At the r²SCAN level, MgIr2Ga in P4/mmm (remark: doubtful) shows a mean Fermi velocity of 9.728 10⁵ m/s.
At the GGA-PBEsol level, TlRhF6 in R-3 (remark: doubtful) shows a hole mass (harmonic mean over directions) of 5.490 m_e.
According to GGA-PBEsol, InGa2NSb2 in Cm has a density of states within about 0.2 eV of the Fermi level of 0.162 states/eV per atom, a shear modulus (Hill average) of 28.54 GPa, a Young's modulus (Hill average) of 74.56 GPa, a Poisson's ratio (Hill average) of 0.306, a longitudinal speed of sound in a polycrystal of 4.077 km/s and a transverse speed of sound in a polycrystal of 2.154 km/s.
In the lab, unstrained WO2 (P21/c) shows a volume of 11.09 Å³/atom (diffraction). At the HSE level, tungsten(IV) oxide in Fm-3m ((001) plane strained biaxially by -1%) shows a volume of 9.9 Å³ per atom.
According to GGA-PBEsol, La2YLuPSbBi2 in Pm has a longitudinal speed of sound in a polycrystal of 3.742 km/s, a transverse speed of sound in a polycrystal of 2.107 km/s and an elastic Debye temperature of 225.2 K.
According to GGA-PBEsol, Mo2CP in P63/mmc (on the lattice of V2CP) has a calculated band gap of 0.00 eV.
According to r²SCAN, NaCuC2 in P4/mmm (-1% uniaxial strain along [100]) has a lowest optical phonon at the zone centre (negative if imaginary) of 99.10 cm⁻¹.
When RbAg3Te2 (C2/m) is measured, the volume is 28.47 Å³/atom (diffraction). According to LDA, RbAg3Te2 in P-3m1 has a volume of 32.2 Å³ per atom.
At the r²SCAN level, ordered NaScSe0.5Te1.5 in C2 (in the Na2Ga2SeTe3 lattice) (remark: without LO-TO splitting) shows a top optical phonon of 301 cm⁻¹.
At the r²SCAN level, ordered Cs0.5RbK0.5S in P-4m2 (uniaxially strained by +1.2% along [100]) shows a lowest optical phonon at the zone centre (negative if imaginary) of 46.55 cm⁻¹, a mean electronic relative permittivity of 3.052 and a long-wavelength refractive index (mean over directions) of 1.747.
When AgAlS2 (I-42d) at ambient pressure is measured, the volume is 20.80 Å³/atom (diffraction). According to r2SCAN+D3(BJ), chalcopyrite AgAlS2 in I-42d (at 0.5 GPa) has a volume of 20.7 Å³ per atom.
According to HSE, Ta3Co in P4/mmm has a volume of 16.0 Å³ per atom.
According to GGA-PBEsol, In2Al2N3P in Cm (uniaxially strained by +1% along [001]) has an energy relative to the unstrained cell of 0.722 meV/atom and a uniaxial stress, positive in tension of 1.547 GPa.
According to MS2, BaZn in Cmcm has an energy of formation of -0.11 eV per atom.
According to GGA-PBEsol, In2Ga2AsBi3 in Pmm2 has a calculated band gap of 0.00 eV.
According to vdW-DF3-opt2, TiNbSe4 in P2/m (+2% (001) biaxial strain, out-of-plane dimension fixed) has a density of states within about 0.2 eV of the Fermi level of 0.542 states/eV per atom, an energy relative to the unstrained cell of 7.880 meV/atom and a mean in-plane stress, positive in tension of 2.847 GPa.
At the HSE level, MoNi5 in P-62m shows an elastic constant C33 of 427.1 GPa, an elastic constant C44 of 52.16 GPa, a Poisson's ratio (Hill average) of 0.361, a longitudinal speed of sound in a polycrystal of 5.918 km/s, a transverse speed of sound in a polycrystal of 2.761 km/s and an elastic Debye temperature of 414.9 K.
At the PET-OMat-S (machine-learned potential) level, RuAu5 in Cmmm shows a shear modulus (Hill average) of 25.38 GPa, a Young's modulus (Hill average) of 71.97 GPa, a Poisson's ratio (Hill average) of 0.417, a longitudinal speed of sound in a polycrystal of 3.215 km/s, a transverse speed of sound in a polycrystal of 1.210 km/s and an elastic Debye temperature of 157.9 K.
At the r²SCAN level, CoPt4Ni in P4/mmm shows a transverse speed of sound in a polycrystal of 2.378 km/s and an elastic Debye temperature of 329.4 K.
According to PBEsol+D3, LiAgSO4 in I-4 has a mean electron mass of 0.59 electron masses.
Experimentally, unstrained CaMoO4 (powellite, tetragonal, I41/a) has a refractive index of 1.974 (at 589 nm). According to HSE06+BSE, scheelite-type calcium molybdenum oxide ((110) plane strained biaxially by -0.5%) has a binding energy of the lowest direct exciton of 1.405 eV, an energy of the lowest bright exciton of 3.971 eV and a refractive index at 589 nm with excitons of 2.082.
At the r²SCAN level, CsSbTe2 in R3m shows a density of 5.300 g/cm³, a mean distance to the nearest neighbour of 3.292 Å, a lattice constant a of 4.533 Å, a lattice constant c of 26.93 Å and a mean distance from the Cs site to its 6 nearest neighbours of 3.831 Å.
Experiment gives InTaO4 (P2/c) a volume of 11.98 Å³/atom (diffraction). According to GGA-PBEsol, wolframite indium orthotantalate in P2/c has a volume of 12.1 Å³ per atom.
According to GGA-PBEsol, CsPbSbBr6 in P312 has a shear modulus (Hill average) of 2.75 GPa, a Young's modulus (Hill average) of 7.53 GPa, an elastic constant C11 of 17.81 GPa, an elastic constant C12 of 12.88 GPa and an elastic constant C13 of 7.79 GPa.